{"formula": "BaTa4S6", "sg": "P4/mmm, #123", "xc": "SevenNet-0 (machine-learned potential)", "volume per atom [Å3/atom]": 19.9}
{"formula": "Ir3CuAl3", "sg": "R3m, #160", "xc": "DFT-PBEsol", "volume per atom [Å3/atom]": 14.0}
{"formula": "Pd8AuGe2", "sg": "C2/m, #12", "xc": "MACE-MPA-0 (machine-learned potential)", "volume per atom [Å3/atom]": 15.7}
{"formula": "In4GaP4Bi", "sg": "R3m, #160", "xc": "DFT-PBEsol", "volume per atom [Å3/atom]": 26.5}
{"formula": "AlFeNi2C", "sg": "P4/mmm, #123", "xc": "PET-OMat-S (machine-learned potential)", "volume per atom [Å3/atom]": 10.6}
{"formula": "WIn2OF5", "sg": "I4mm, #107", "xc": "DFT-PBEsol", "volume per atom [Å3/atom]": 18.2}
{"formula": "TlGaF6", "sg": "R-3", "xc": "DFT-PBEsol", "volume per atom [Å3/atom]": 13.7}
{"formula": "RhSn", "sg": "P213", "xc": "PET-OMAD-S (machine-learned potential)", "volume per atom [Å3/atom]": 16.8, "observed": "volume = 16.92 Å³/atom (diffraction)"}
{"formula": "CsBrI6", "sg": "R-3m, #166", "xc": "DFT (r2SCAN)", "volume per atom [Å3/atom]": 49.7}
{"formula": "BiInF6", "sg": "R-3, #148", "xc": "SevenNet-l3i5 (machine-learned potential)", "remark": "doubtful: it relaxed to a cell whose proportions differ from the given one's by over 8%", "volume per atom [Å3/atom]": 19.0}
{"formula": "Zr3Ti3Pb2", "sg": "P-6m2, #187", "xc": "DFT-PBEsol", "volume per atom [Å3/atom]": 20.1}
{"formula": "Ti2AlN MAX phase", "case": "biaxially strained by -0.75% in the (11-20) plane", "xc": "DFT-PBEsol", "volume per atom [Å3/atom]": 12.8}
{"formula": "FeRhPdMn", "sg": "I-4m2, #119", "case": "at p = 6 GPa", "xc": "DFT-PBEsol", "volume per atom [Å3/atom]": 12.8}
{"formula": "WMo15", "sg": "Pm-3m, #221", "xc": "vdW-DF3-opt2", "volume per atom [Å3/atom]": 15.6}
{"formula": "Ga2TeS", "sg": "P4/mmm", "xc": "DFT-PBEsol", "volume per atom [Å3/atom]": 21.3}
{"formula": "fluorite-type PtAl2", "case": "ε_[111] = +2%, uniaxial", "xc": "BEEF-vdW", "volume per atom [Å3/atom]": 17.8, "observed": "unstrained PtAl2 (Fm-3m): volume = 17.20 Å³/atom (diffraction)"}
{"formula": "Sr2CoVO6", "sg": "Fm-3m, #225", "xc": "vdW-DF3-opt2", "volume per atom [Å3/atom]": 10.9}
{"formula": "NaCuC2", "sg": "P4/mmm, #123", "xc": "DFT (r2SCAN)", "volume per atom [Å3/atom]": 17.0}
{"formula": "C6H8N2", "sg": "P21/c", "case": "at 6 GPa", "xc": "PET-MAD-S 1.6+D3(BJ) (machine-learned potential)", "volume per atom [Å3/atom]": 6.8, "observed": "C6H8N2 (P21/c) at ambient pressure: volume = 9.28 Å³/atom (183 K, diffraction)"}
{"formula": "Cr4BC", "sg": "I422", "case": "+0.8% biaxial strain in the (001) plane", "xc": "MACE-MPA-0 (machine-learned potential)", "volume per atom [Å3/atom]": 9.0}
{"formula": "La4IrO7", "sg": "C2/m, #12", "case": "at p = 8 GPa", "xc": "MACE-MPA-0 (machine-learned potential)", "volume per atom [Å3/atom]": 14.7}
{"formula": "Cr6FeCo5", "sg": "Immm, #71", "xc": "MEAM (force field)", "volume per atom [Å3/atom]": 11.2}
{"formula": "SnGe3O8", "sg": "C2/m, #12", "case": "ε_[100] = -1%, uniaxial", "xc": "DFT-PBEsol", "volume per atom [Å3/atom]": 10.1}
{"formula": "C18H10Te4", "sg": "P-1, #2", "case": "at p = 4.5 GPa", "xc": "rVV10", "volume per atom [Å3/atom]": 10.9}